Calculated properties

At the r2SCAN+D3(BJ) level, a freestanding sheet of monoclinic TaW2S6 in #8 (layer number N = 1) shows a work function Φ of 5.84 eV.

According to vdW-DF3-opt1, the (110) surface of Mg2Ga2Al3 in C2/m (11.2 Å film) has a work function Φ of 3.83 eV.

At the rMS-RPBEl level, a (110)-oriented surface of cubic MgZrPtPd in #216 (11.4 Å thick) shows a work function Φ of 3.82 eV.

According to DFT-HSE06, a (110)-oriented surface of orthorhombic Nb3MoRu in #63 (8.7 Å thick) has a work function Φ of 3.88 eV.

According to TM, a (001)-oriented surface of orthorhombic WIr2Al8 in #71 (11.0 Å thick) has a work function Φ of 4.75 eV.

According to DFT-PBEsol, a (100)-oriented surface of tetragonal CaRhBi2 in #129 (9.0 Å thick) has a work function Φ of 3.71 eV.

According to DFT-HSE06, a (110)-oriented film of NbRhAl2 (around 8 Å in thickness, indices relative to the ordered structure's axes) has a work function Φ of 4.34 eV.

According to BEEF-vdW, a (001)-oriented film of MnAl2Ge (~8 Å thick, indexed on the ordered crystal's axes, outermost Al replaced by Ga) has a work function Φ of 4.52 eV.

At the rev-vdW-DF2 level, a (11-20)-oriented surface of rhombohedral BaPtAl2 in #160 (10.9 Å thick) shows a work function Φ of 3.22 eV.

According to HSE12s, a (10-10)-oriented surface of hexagonal Y2Co3Ge in #194 (9.0 Å thick) (remark: doubtful: the cells may be in different spin or electronic states, so their differences needn't come from the stated change) has a work function Φ of 2.74 eV.

According to DFT-HSE06, a (110)-oriented surface of tetragonal La2IrPd in #123 (7.6 Å thick) has a work function Φ of 2.97 eV.

At the DFT-r2SCAN level, a (11-20) film of Ni2Ga2Al (about 8 Å thick (on the ordered crystal's own axes), with Si for the outermost Al) shows a work function Φ of 4.90 eV.

At the TM level, the (100) surface of AuSn in Pnma (17.3 Å film) shows a work function Φ of 4.29 eV.

According to BEEF-vdW, a (001)-oriented surface of monoclinic Ag4Cu in #12 (11.4 Å thick) (remark: doubtful: the k-mesh, or the interpolation on it, may be too coarse) has a work function Φ of 4.38 eV.

According to DFT-r2SCAN, a (0001)-oriented surface of hexagonal Ag3InGa3 in #194 (11.9 Å thick) has a work function Φ of 4.36 eV.

According to r2SCAN+rVV10, a sheet of InSbTe2 in P21/m (1 layer) (remark: doubtful) has a work function Φ of 4.01 eV.

According to vdW-DF-C09, a (001)-oriented surface of orthorhombic perovskite CaCrO3 (10.5 Å thick) (remark: not the ground state) has a work function Φ of 4.58 eV.

At the r2SCAN+D3(BJ)+SOC level, the (001) surface of IrRh8 in I4/mmm (7.6 Å film) shows a work function Φ of 5.14 eV.

At the DFT (LDA) level, a (0001)-oriented surface of rhombohedral Ir3Al4 in #166 (6.7 Å thick) (remark: doubtful) shows a work function Φ of 4.59 eV.

According to DFT-HSE06, the (100) surface of Ti5Au2Al in I4/mmm (6.0 Å film) has a work function Φ of 4.09 eV.

At the DFT-PBEsol level, a (11-20)-oriented surface of O3-sodium titanium disulfide in #166 (10.4 Å thick) shows a work function Φ of 3.63 eV.

According to DFT-r2SCAN, a (111)-oriented surface of cubic palladium in #225 (13.4 Å thick) has a work function Φ of 5.22 eV. As measured, it has a work function of 5.67 eV ((111) face, from a review of measurements).

At the DFT-HSE06 level, a (001)-oriented surface of orthorhombic Ti5Co6Ni in #71 (17.8 Å thick) shows a work function Φ of 4.49 eV.

At the rev-vdW-DF2 level, a freestanding sheet of orthorhombic ZrSe5 in #63 (layer number N = 1) (remark: doubtful) shows a work function Φ of 5.21 eV.

At the DFT (LDA) level, a (110)-oriented surface of tetragonal Fe2PtAu in #123 (7.6 Å thick) shows a work function Φ of 5.26 eV.

According to DFT-HSE06, a (110)-oriented surface of tetragonal CaSc4Ga5 in #123 (9.5 Å thick) has a work function Φ of 3.68 eV.

According to DFT-PBEsol, the (001) surface of GdVO3 in Pnma (10.5 Å film) (remark: not the ground state) has a work function Φ of 3.15 eV.

According to DFT-r2SCAN, the (11-20) surface of MgGa in P-6m2 (4.7 Å film) has a work function Φ of 3.93 eV.

At the DFT-PBEsol level, a (100)-oriented surface of tetragonal NbMoN in #129 (10.8 Å thick) shows a work function Φ of 3.88 eV.

According to DFT (LDA), a (100)-oriented surface of tetragonal AgCuSb in #139 (8.3 Å thick) has a work function Φ of 4.51 eV.

According to WC, a (001)-oriented surface of monoclinic Au2Ag3Zn6 in #12 (10.0 Å thick) has a work function Φ of 4.37 eV.

At the HSE12s level, a (10-10)-oriented surface of hexagonal Zr3PtCu2Al3 in #189 (22.7 Å thick) shows a work function Φ of 3.22 eV.